Computed values

Task: estimate the LDA result for CuInTe2 in I-42d.
Answer: incompressibility 56 GPa
As measured, it has a bulk modulus of 45 GPa (at room temperature).

Q: What does PBEsol give for manganese titanate-I?
A: The a-axis lattice constant is 5.072 angstrom and the cell length c is 14.081 angstrom.
Experiment gives it a = 5.137 Å (ilmenite, 298 K).